Simulation summary

Crystal, Space group, Case, Functional, Remark, Result, lab value
orthorhombic PdNiGe, #31, -, GGA-PBE, -, N(E) within ~0.4 eV of E_F 0.386 states/eV per atom, -
monoclinic MnZnPI, #8, -, GGA-PBEsol, -, N(E) within ~0.4 eV of E_F 0.179 states/eV per atom; maximum local spin moment 3.962 Bohr magnetons, -
tetragonal CoNi₄Si₁₀, #87, biaxially strained by -1% in the (001) plane, LAK, -, N(E) within ~0.4 eV of E_F 0.174 states/eV per atom, -
orthorhombic Fe₄O₃F₅, #38, uniaxial strain ε = -0.75% along [010], GGA-PBE, doubtful, N(E) within ~0.4 eV of E_F 0.354 states/eV per atom; electron spin polarization in an energy window around E_F -6.07 %, -
monoclinic W₂Hf₂SeSTe₆, #6, same cell size and shape as W₂Mo₂SeSTe₆, rev-vdW-DF2, -, N(E) within ~0.4 eV of E_F 0.448 states/eV per atom, -
Sn2GeSiSe8, Pmmm, -, r²SCAN, -, N(E) within ~0.4 eV of E_F 0.301 states/eV per atom, -
orthorhombic BaFe₂P₂I₂, #71, without spin polarization, GGA-PBE, -, N(E) within ~0.4 eV of E_F 0.820 states/eV per atom, -
hexagonal NbFe₆Ge₆, #191, "[1-100], [0001] shear strain component = +1.5%", GGA-PBE, -, N(E) within ~0.4 eV of E_F 0.866 states/eV per atom; electron spin polarization in an energy window around E_F -23.74 %; maximum local spin moment 1.988 Bohr magnetons; strain-induced change in total energy 0.684 meV per atom; τ_shear 1.073 GPa, "unstrained NbFe6Ge6 (P6/mmm): ordered moment 2.05 μB (for Fe, 2 K, powder neutron diffraction)"
HfVN2, P4/mmm, spins alternating (001) planes, GGA-PBEsol, -, N(E) within ~0.4 eV of E_F 0.667 states/eV per atom; maximum local spin moment 0.920 Bohr magnetons; ΔE with respect to the FM-initialized state -10.65 meV per V atom, -
tetragonal Ba₃Mo₂O₇, #139, biaxially strained by -1% in the (110) plane, GGA-PBE, -, N(E) within ~0.4 eV of E_F 0.366 states/eV per atom, -
orthorhombic Fe₂OSe, #65, -, GGA-PBEsol, -, N(E) within ~0.4 eV of E_F 1.049 states/eV per atom; maximum local spin moment 2.528 Bohr magnetons, -
NbMo3Se8, P-6m2, -, r²SCAN, -, N(E) within ~0.4 eV of E_F 0.205 states/eV per atom, -